DFT results

Crystal  Space group  Case  experiment  Functional  Remark  Result
LaGeBi  Cmcm  -  -  the Boltzmann equation for a metal (r2SCAN, scaled by Ziman's formula, with PBEsol's spin-orbit correction)  -  phonon-limited resistivity at 77 K by Ziman's formula in r2SCAN, with any correction for spin-orbit coupling 6.83 μΩ cm
DyRu2B  Pnma  -  -  r2SCAN+DMFT at 600 K with a fixed double counting  -  resistivity's change with a tenth of the assumed scattering rate 86 %
BaSrNiWO6  F-43m  temperature: 300  -  Boltzmann equation in the hybrid HSE06  without scattering by spins  mean lattice thermal conductivity at 300 K by the Boltzmann equation in HSE06 2.29 W/(m K); lattice thermal conductivity in its worst direction at 300 K by the Boltzmann equation in HSE06 2.29 W/(m K); ratio of the best direction's lattice thermal conductivity to the worst's at 300 K by the Boltzmann equation in HSE06 1.00
chalcopyrite CuAlS2  -  temperature: 300, mass of: Al, mass: 114.8  -  Boltzmann equation in the hybrid HSE06, with Al's mass set to 114.8  -  mean lattice thermal conductivity at 300 K by the Boltzmann equation in HSE06, with one element's mass changed 10.58 W/(m K); lattice thermal conductivity in its best direction at 300 K by the Boltzmann equation in HSE06, with one element's mass changed 11.46 W/(m K); lattice thermal conductivity in its worst direction at 300 K by the Boltzmann equation in HSE06, with one element's mass changed 10.14 W/(m K); ratio of the best direction's lattice thermal conductivity to the worst's at 300 K by the Boltzmann equation in HSE06, with one element's mass changed 1.13; mean lattice thermal conductivity with one isotope of each element at 300 K by the Boltzmann equation in HSE06, with one element's mass changed 10.62 W/(m K); mean width of the phonons, as a share of their frequency, at 300 K by the Boltzmann equation in HSE06, with one element's mass changed 2.52 %
CsTlCaO3  Cmcm  -  -  DD-r2SCANH with spin-orbit coupling  -  excess of the least direct gap over the band gap by DD-r2SCANH 0.18 eV
Mn3PdS6  C2/m  -  -  r²SCAN  -  calculated band gap 0.1 eV
Sm2MnTiO6  P21/c  -  -  Boltzmann equation in r2SCAN+U  without scattering by spins  ratio of the best direction's lattice thermal conductivity to the worst's at 300 K by the Boltzmann equation in r2SCAN+U 1.06; lattice thermal conductivity in its worst direction at 300 K by the Boltzmann equation in r2SCAN+U 3.71 W/(m K); mean lattice thermal conductivity at 300 K by the Boltzmann equation in r2SCAN+U 3.80 W/(m K); mean lattice thermal conductivity in r2SCAN+U at 300 K in grains of 50 nm 2.2 W/(m K)
LaMg11Rh  C2/m  -  -  r²SCAN  -  shear modulus 25 GPa; Young's modulus 64 GPa
La2GeCl2  P-3m1  -  -  strained cells' levels (r2SCAN, without spin-orbit coupling)  -  holes' deformation potential 1.5 eV
MgFeCr4O8  F-43m  -  -  r2SCAN+U with independent particles and r2SCAN+U's gap, where absorption reaches 1 per μm  -  photon energy at which absorption reaches 1 per μm 2.17 eV
calcite-type InBO3  R-3c  -  -  AMSET (on r2SCAN's bands)  -  mobility of electrons in the photodiode 43.9 cm²/(V s); mobility of holes in the photodiode 4.5 cm²/(V s)
NaAs  P212121  -  -  AMSET without the carriers' screening of phonons (r2SCAN's bands fitted to HSE06's, with spin-orbit coupling)  -  share of polar phonons in the pure crystal's scattering of holes at 600 K 98 %; ratio of the best axis's peak power factor with holes at 600 K by AMSET to the worst axis's at that doping 1.6; peak power factor with holes at 600 K by AMSET along the best axis 4.3 μW/(cm K²); conductivity with 10¹⁹ holes per cm³ at 600 K by AMSET 9 S/cm; mobility with 10¹⁹ holes per cm³ at 600 K by AMSET 5 cm²/(V s)
Ti5ON4  I4/m  -  -  r²SCAN  -  resistivity at 300 K of a square wire 8 nm wide in r2SCAN 22.6 μΩ cm
Bi2MoO6  Pca21  -  band gap = 2.48 eV (orthorhombic Aurivillius (gamma), powder, UV-vis diffuse reflectance)  G0W0 with the Bethe-Salpeter equation (from r2SCAN)  -  calculated optical gap by G0W0 and the Bethe-Salpeter equation 3.26 eV; energy of the lowest direct exciton by G0W0 and the Bethe-Salpeter equation 3.31 eV; calculated binding energy of the exciton that the optical gap counts 0.47 eV
CaHf3N4  Pm-3m  -  -  r²SCAN  -  volume 12 Å³/atom
CuCdGaS3  Cm  -  -  DD-RSH-CAM with spin-orbit coupling  -  calculated band gap 2.0 eV
MoAlGe  Fdd2  -  -  r²SCAN  -  energy of formation -0.3 eV/atom
Fe-langasite Sr3Fe3TaSi2O14  -  -  -  r2SCAN+U  -  volume 13 Å³/atom
Mg2CdO3  P-3m1  -  -  PBEsol  -  volume 11 Å³/atom
Ba2SiSe4  P21/m  -  -  Boltzmann equation in r2SCAN  -  share of the lattice thermal conductivity that is tunnelling between modes at 300 K by the Boltzmann equation in r2SCAN 20.50 %; ratio of the best direction's lattice thermal conductivity to the worst's at 300 K by the Boltzmann equation in r2SCAN 1.39; lattice thermal conductivity in its worst direction at 300 K by the Boltzmann equation in r2SCAN 0.47 W/(m K); mean width of the phonons, as a share of their frequency, at 300 K by the Boltzmann equation in r2SCAN 4.02 %; mean lattice thermal conductivity in r2SCAN at 300 K 0.588 W/(m K)
rock-salt TiC  Fm-3m  -  formation enthalpy = -184.6 kJ/mol (NaCl type, 293 K)  r²SCAN  -  energy of formation -1.0 eV/atom
BaSb2O6  Cmcm  -  -  r²SCAN  -  bulk modulus 133 GPa
Ba2P2Se6  P21/c  (100) slab  -  r2SCAN+rVV10  -  surface energy 0.3 J/m2
V2AgN  P63/mmc  -  -  r²SCAN  -  calculated band gap 0.0 eV